DFT results

rev-vdW-DF2 gives TiNiCo4 in F-43m (on the lattice of TiIrCo4) (remark: doubtful) a DOS within ~0.2 eV of EF of 1.577 states/eV per atom, a spin polarisation in the vicinity of the Fermi level of -75.25 % and a maximum local spin moment of 1.413 μ_B.

HSE predicts that Cu2CdVS2Se2 in Fmm2 (remark: doubtful) has a theoretical band gap Eg of 0.63 eV.

GGA-PBEsol gives IrRhIn2 in Pmmm a VRH Poisson's ratio of 0.348, a polycrystalline longitudinal sound velocity of 4.520 km/s, a polycrystalline transverse sound velocity of 2.183 km/s and a Debye temperature from elastic wave velocities of 287.6 K.

r²SCAN gives Al6PAs4Sb in P3m1, no. 156 (remark: without LO-TO splitting) a top zone-centre optical mode of 436 1/cm.

r²SCAN predicts that In3Al in Cmmm, no. 65 (remark: without LO-TO splitting) has a top zone-centre optical mode of 155 1/cm.

r²SCAN predicts that Mn3Pt2 in P4/mmm (-2% uniaxial strain along [100]) (remark: not the ground state) has a DOS within ~0.2 eV of EF of 0.372 states/eV per atom, a spin polarisation in the vicinity of the Fermi level of -33.72 % and a maximum local spin moment of 4.173 μ_B.

PBEsol+SOC gives ZnMnSn in P4/nmm, no. 129 (remark: not the ground state) a DOS within ~0.2 eV of EF of 0.749 states/eV per atom, a maximum local spin moment of 2.963 μ_B and a highest atom-resolved orbital moment mL in absolute value of 0.016 μ_B.

GGA-PBEsol gives Zr2FeGe in P2_1/m, no. 11 a heat of formation of -0.58 eV/atom.

GGA-PBEsol gives Rb3AuI2 in I4/mmm a K0 of 11 GPa.

HSE predicts that Cu2CdSiTeS3 in Cm, no. 8 has a theoretical band gap Eg of 1.73 eV.

HISS gives YScSbAsO8 in I-4m2, no. 119 a theoretical Eg^dir of 5.792 eV.

HSE predicts that SrSi2-type barium silicide (under biaxial strain of +2% in the (111) plane, other dimensions fixed) has a theoretical Eg^dir of 0.386 eV, a strain-induced change in total energy of 8.861 meV/atom and a direction-averaged in-plane stress σip (positive for tension) of 2.675 GPa. In experiments on BaSi2 (Pnma), the smallest direct gap is 1.39 eV (film, 500 nm, 295 K, direct absorption edge from photocurrent spectrum).

GGA-PBEsol gives Ba2HgO2Br2 in C2/m, no. 12 (+2.4% strain along the [001] axis, no transverse cell relaxation) a static dielectric constant κ of 11.5.

rMS-RPBEl predicts that W6AlSi in Pm-3, no. 200 has a heat of formation of -0.06 eV/atom.

vdW-DF-cx gives Ag2CdI4 in I-42m (+1.2% biaxial strain in the (100) plane) a volume per atom of 35.2 Å3/atom.

HSE predicts that NbRuN2 in Pmc21 has a theoretical band gap Eg of 0.00 eV.